First-principles data

Q: What does r2SCAN give for KTaOCl4 (C2/m)?
A: The volume is 24.7 Å³/atom.

Q: What does r2SCAN give for monoclinic NdSbO4 (neodymium orthoantimonate) (P2_1/c)?
A: The volume is 13.3 Å³/atom.

Q: What does r2SCAN give for orthorhombic RuHf3B4 (Pmmm)?
A: The volume is 11.7 Å³/atom.

Task: estimate the r2SCAN result for hexagonal SrHF (strontium hydride fluoride) (P-62m).
Answer: volume 15.0 Å³/atom

Q: What does HSE06 give for AcCd3N3 (P63/mmc)?
A: The volume is 17.2 Å³/atom.

Task: estimate the r2SCAN result for hexagonal Ga9Co2Ca (P6/mmm).
Answer: volume 16.7 Å³/atom

Q: What does r2SCAN give for Ac3MgAlS7 (P63)?
A: The volume is 24.9 Å³/atom.

Q: What does r2SCAN give for orthorhombic MgLi2Br4 (Pmn2_1)?
A: The volume is 28.7 Å³/atom.

Q: What does r2SCAN give for Pd5CdTe2 (I4/mmm) (no spin)?
A: The volume is 20.6 Å³/atom.

Q: What does r²SCAN+rVV10 give for orthorhombic SnEu2Cl6 (Immm)?
A: The volume is 27.1 Å³/atom.

Q: What does rev-vdW-DF2 give for rhombohedral NaLaTi2O6 (sodium lanthanum titanate) (R32)?
A: The volume is 11.6 Å³/atom.

Task: estimate the r²SCAN+rVV10 result for trigonal CrLiTe2 (P-3m1).
Answer: volume 23.1 Å³/atom

Task: estimate the r2SCAN result for LuIn2 (P6/mmm).
Answer: volume 24.1 Å³/atom

When AsSeI (P21/c) is measured, the volume is 30.09 Å³/atom (diffraction).
Q: What does r²SCAN+rVV10 give for monoclinic AsSeI (P2_1/c)?
A: The volume is 30.1 Å³/atom.

Q: What does r²SCAN+rVV10 give for orthorhombic MoRb2Se4 (Pnma)?
A: The volume is 32.6 Å³/atom.

Task: estimate the r²SCAN+rVV10 result for Zr2Pt3AgSb3 (Imm2).
Answer: volume 21.5 Å³/atom